MACE-MPA-0 (machine-learned potential) run on RhMg [Pm-3m], in the unit cell of RhAl finished: incompressibility = 190 GPa
GGA-PBEsol run on NaCl-type yttrium monoarsenide finished: DOS within ~0.2 eV of EF = 0.115 states/eV per atom, Hill shear modulus = 56.38 GPa, Hill-averaged Young's modulus = 138.5 GPa, C11 = 204.4 GPa, C12 = 24.99 GPa, C44 = 40.94 GPa
GGA-PBE run on IrPtNi6Si8 [Pm] finished: DOS within ~0.4 eV of EF = 0.279 states/eV per atom
GGA-PBE run on Heusler LiNi2Sn finished: DOS within ~0.2 eV of EF = 0.630 states/eV per atom, average band velocity magnitude at EF = 5.265 10⁵ m/s
GGA-PBEsol run on BAl3As4 [Amm2], -1.5% biaxial strain in the (100) plane finished: lattice parameter along the a axis = 3.885 Å, unit-cell parameter b = 7.632 Å, unit cell dimension c = 10.85 Å, crystallographic density Dx = 4.043 g/cm3, mean nearest-neighbour (NN) spacing = 2.260 Å, shortest B–X distance (X in the first shell) = 2.118 Å
r²SCAN run on TiSO5 [Pnma], +1.6% biaxial strain in the (001) plane (remark: doubtful) finished: hole conductivity effective mass (directional harmonic mean) = 1.682 m_0
PBE+U run on MgMn2V2O8 [Amm2] finished: maximum local spin moment = 4.590 μB
AM05 run on cubic perovskite AlBiO3 [Pm-3m], at 2.5 GPa finished: calculated energy band gap = 1.6 eV
PET-OMat-S (machine-learned potential) run on InGa2Al5N8 [P-42m], (001) in-plane biaxial strain of -0.5% finished: strain energy = 0.501 meV atom⁻¹, average in-plane normal stress (+ tensile, − compressive) = -1.357 GPa
LDA run on NbTaN2 [P-3m1] finished: calculated energy band gap = 0.0 eV
r²SCAN run on ScAgTi2O6 [I-42m] finished: lattice parameter along the a axis = 5.268 Å, unit cell dimension c = 7.797 Å, crystallographic density Dx = 5.288 g/cm3, mean nearest-neighbour (NN) spacing = 2.034 Å
GGA-PBEsol run on RuCo2PdSi8 [P4/mmm] finished: ΔHf = -0.5 eV atom⁻¹
PET-OMat-S (machine-learned potential) run on Re3FeSi4 [R3] finished: C44 = 90.83 GPa, ν_VRH = 0.315, polycrystalline longitudinal elastic wave velocity vl = 5.572 km/s, polycrystalline shear wave velocity = 2.896 km/s, Debye temperature from elastic wave velocities = 407.4 K
WC run on silver plumbite [C2/c] (remark: doubtful: it relaxed to a cell whose proportions differ from the given one's by over 8%) finished: volume per atom = 17 Å³/atom [experiment: volume = 17.34 Å³/atom (diffraction)]
GGA-PBEsol run on Cd5S4Se [Imm2], [001] axis strained uniaxially by +1.2% finished: lattice parameter along the a axis = 4.139 Å, unit-cell parameter b = 20.71 Å, unit cell dimension c = 5.949 Å, crystallographic density Dx = 5.010 g/cm3, mean nearest-neighbour (NN) spacing = 2.536 Å, shortest Se–X distance (X in the first shell) = 2.620 Å
PBE+rVV10L run on VZr [Pm-3m], +2.4% [001] uniaxial strain, lateral dimensions fixed finished: DOS within ~0.4 eV of EF = 1.121 states/eV per atom, maximum local spin moment = 1.989 μB, strain energy = 4.556 meV atom⁻¹, uniaxial normal stress (compression negative) = 3.311 GPa
GGA-PBE run on diamond-cubic elemental silicon, under 10 GPa pressure finished: volume per atom = 19 Å³/atom [experiment: Si (Fd-3m) at ambient pressure: volume = 20.02 Å³/atom (298 K, diffraction)]
revPBE run on Pb2SnTiO6 [Pmm2], +2.25% shear deformation between [100] and [010] finished: calculated direct gap Eg,dir = 1.980 eV
RPBE run on ScSi2NbO8 [I-4m2], +3.6% biaxial strain in the (001) plane finished: hole conductivity effective mass (directional harmonic mean) = 2.232 m_0
MACE-MPA-0+D3(BJ) (machine-learned potential) run on platinic oxide, 2D sheet, in-plane strain: +1.6%, biaxial finished: strain energy = 7.561 meV atom⁻¹, mean in-plane 2D stress (positive = tensile) = 2.502 N/m
GGA-PBE run on RuCoSi4 [R-3m], under 5 GPa pressure finished: DOS within ~0.2 eV of EF = 0.312 states/eV per atom
rev-vdW-DF2 run on WMoO6 [Pm], +2.25% shear strain between [100] and [010] finished: mean nearest-neighbour (NN) spacing = 1.787 Å, shortest W–X distance (X in the first shell) = 1.713 Å, distance from W to its farthest first-shell neighbor = 2.037 Å
r²SCAN run on L12 LuAl3, (001) in-plane biaxial strain of +1% finished: DOS within ~0.2 eV of EF = 0.319 states/eV per atom, strain energy = 2.159 meV atom⁻¹, average in-plane normal stress (+ tensile, − compressive) = 1.845 GPa
r²SCAN run on alpha-Ti [P63/mmc] finished: DOS within ~0.2 eV of EF = 0.909 states/eV per atom, average band velocity magnitude at EF = 3.141 10⁵ m/s, Hill shear modulus = 56.80 GPa, Hill-averaged Young's modulus = 147.1 GPa, C11 = 199.5 GPa, C12 = 81.86 GPa [experiment: shear modulus = 45.6 GPa (α), Young's modulus = 106 GPa (hcp), C11 = 162.4 GPa (single crystal, 300 K), C12 = 92 GPa (hcp alpha, single crystal, ultrasonic)]
GGA-PBE run on titanium monosilicide [Cmmm], [001] axis strained uniaxially by -2.4% finished: DOS within ~0.2 eV of EF = 0.617 states/eV per atom, uniaxial normal stress (compression negative) = -4.278 GPa
r²SCAN run on C15 NaPt2 [Fd-3m] finished: incompressibility = 131 GPa
SevenNet-l3i5 (machine-learned potential) run on MnRuAs [P-62m], (0001) biaxial strain, ε∥ = +3%, ε⊥ = 0 finished: strain energy = 25.44 meV atom⁻¹, average in-plane normal stress (+ tensile, − compressive) = 8.779 GPa
RPBE run on In2PAs [P-4m2] finished: volume per atom = 29 Å³/atom
GGA-PBE run on CsKNiF6 [F-43m] finished: calculated energy band gap = 1.8 eV
PET-OMat-S (machine-learned potential) run on Mg2CdZnO4 [P3m1], (11-20) biaxial strain, ε∥ = +2%, ε⊥ = 0 finished: strain energy = 8.042 meV atom⁻¹, average in-plane normal stress (+ tensile, − compressive) = 4.615 GPa
r2SCAN+rVV10 run on SiC [P-6m2], +1% uniaxial strain along [1-100] finished: conduction-band effective mass = 0.41 m_0 [experiment: unstrained SiC (phase not stated): electron mass = 0.6 m_e]
PBE+D3(BJ) run on GeSnO2 [P4mm], under 2 GPa pressure finished: lattice parameter along the a axis = 3.690 Å, unit cell dimension c = 4.407 Å, crystallographic density Dx = 6.180 g/cm3, mean nearest-neighbour (NN) spacing = 2.119 Å, mean bond length between the Ge site and its 4 nearest neighbours = 2.087 Å